Simulation summary

When Al4CoFe3 (#123) is calculated with PBEsol+DMFT, the largest lasting moment of a d shell in the paramagnet is 0.591 μB, the largest instantaneous moment of a d shell is 1.726 μB and the mass enhancement of the quasiparticles is 1.680.

We ran MACE-MPA-0 (machine-learned potential) on ZnCo4Fe2Si (#123) (1 + 1 superlattice) and found that its formation energy is -0.22 eV/atom.

When Bi2Ru3Ti2 (#160) is calculated with PBEsol (remark: doubtful: the gap is so narrow that the bands may be inverted), the hole mass (harmonic mean over directions) is 0.593 m_e.

We ran PBEsol on Bi2HgAgSr2 (#156) (1 + 1 superlattice) (remark: doubtful) and found that its lattice constant c is 8.206 Å.

We ran PBEsol on NaCdInS3 (Cm) and found that its volume is 26.0 Å³/atom.

We ran LDA on SnTi2P (#194) (remark: doubtful: it includes the strain energy of another functional's geometry) and found that its formation energy is -0.88 eV/atom.

When ordered In2Te0.5S0.5 (#8) (1 + 1 superlattice) is calculated with PBEsol, the density is 6.298 g/cm³, the mean distance to the nearest neighbour is 2.813 Å, the lattice constant a is 12.67 Å, the lattice constant b is 4.104 Å, the lattice constant c is 6.278 Å and the β of the conventional cell is 91.86 °.

When ordered Ba0.75Sr0.25CaSn0.5Si0.5 (#1) (2 + 2 superlattice) is calculated with PET-OMat-S (machine-learned potential), the bulk modulus is 29 GPa.

When CdI2-type VTe2 is calculated with optPBE-vdW, the calculated band gap is 0.00 eV.

We ran MACE-MPA-0 (machine-learned potential) on InZrHfN (#10) (1 + 1 superlattice) and found that its formation energy is -1.05 eV/atom.

When TiCdO3 (#161) is calculated with PBEsol, the volume is 11.2 Å³/atom. Measurements on TiCdO3 (Pna21) find a volume of 11.03 Å³/atom (diffraction).

When Ir2CoMo (#123) is calculated with HSE06, the density of states within about 0.4 eV of the Fermi level is 0.700 states/eV per atom and the highest zone-centre vibration of the computed cell is 223.5 cm⁻¹.

We ran HSE06 on AuAgRb2C4 (#115) (2 + 2 superlattice) and found that its density is 3.855 g/cm³, its mean distance to the nearest neighbour is 1.963 Å, its lattice constant a is 5.222 Å, its lattice constant c is 16.55 Å, its mean distance from Au to its 2 nearest neighbours is 1.992 Å and its mean distance from Ag to its 2 nearest neighbours is 1.994 Å.

When In2Rh (#123) is calculated with SevenNet-0 (machine-learned potential), the bulk modulus is 91 GPa.

We ran OFR2 on AlZr3B (#221) and found that its density of states within about 0.4 eV of the Fermi level is 0.532 states/eV per atom.

When Sc2C3N6 (#12) is calculated with r2SCAN, the volume is 11.0 Å³/atom.

When PtPdNi2Si2 (#11) (2 + 2 superlattice) is calculated with PBEsol, the reflectance at 589 nm is 53.24 %, the refractive index at 589 nm is 3.023, the extinction coefficient at 589 nm is 3.110, the refractive index at 193 nm is 1.865 and the extinction coefficient at 193 nm is 2.005.

When Al3CuAg2Mo2 (#99) is calculated with PBEsol, the formation energy is 0.10 eV/atom.

When AgCuCe2O2S2 (#11) (2 + 2 superlattice) is calculated with PBEsol, the mean distance from Ag to its 4 nearest neighbours is 2.658 Å.

We ran Stillinger-Weber (force field) on Zn2Hg4TeSSe4 (Cm) (1 + 1 superlattice) and found that its bulk modulus is 59 GPa.

We ran HSE06 on Ba2ZrTiO6 (P4mm) (1 + 1 superlattice) (remark: doubtful: two programs disagree under PBEsol) and found that its calculated band gap is 3.98 eV. When Ba2ZrTiO6 (alloy, Pm-3m) is measured, the band gap is 3.3 eV (diffuse reflectance).

We ran r2SCAN on ordered Ba0.5Sr0.5NiZnGe2 (#21) and found that its calculated band gap is 0.00 eV.

We ran r2SCAN on MoNbCN (#164) (2 + 2 superlattice) and found that its formation energy is -0.53 eV/atom.

We ran HSE06 on ordered K0.5Na0.5InAs (#8) (1 + 1 superlattice) and found that its calculated band gap is 0.71 eV.